Computed values

According to rVV10, Sn4S5Se3 (space group P3m1) has an atomic volume of 25 A^3/atom.

At the LDA level, Sr2Pd2Au2Si3Ge (space group C2) shows an atomic volume of 19 A^3/atom.

According to PBEsol, LuAu2GaS4 (lutetium gold gallium sulfide) (space group I-4) has an atomic volume of 22 A^3/atom.

At the r2SCAN level, BaGa2 intermetallic (space group Fd-3m) shows an atomic volume of 25 A^3/atom.

In the lab, BaGeP2O8 (C2/m) shows a volume of 12.95 Å³/atom (293 K, diffraction). According to r2SCAN, yavapaiite-type BaGeP2O8 has an atomic volume of 13 A^3/atom.

According to r2SCAN, RuPd2NiGe2 (space group P-4m2) (+0.5% uniaxial strain along [001]) has an atomic volume of 14 A^3/atom.

At the Stillinger-Weber (force field) level, Cd2HgZnSe4 (cadmium mercury zinc selenide) (space group Cm) shows an atomic volume of 26 A^3/atom.

According to HSE06, Ta4W4TiRu intermetallic (space group P-1) has an atomic volume of 16 A^3/atom.

At the r2SCAN level, TaPdCu4 intermetallic (space group F-43m) shows an atomic volume of 13 A^3/atom.

According to r2SCAN, AlIn3O6 (aluminum indium oxide) (space group R3) has an atomic volume of 12 A^3/atom.

At the r2SCAN level, MgAs2 (magnesium arsenide) (space group I4122) shows an atomic volume of 24 A^3/atom.

At the HSEsol level, La2Mn3CoGe4 (lanthanum manganese cobalt germanide) (space group C222) shows an atomic volume of 19 A^3/atom.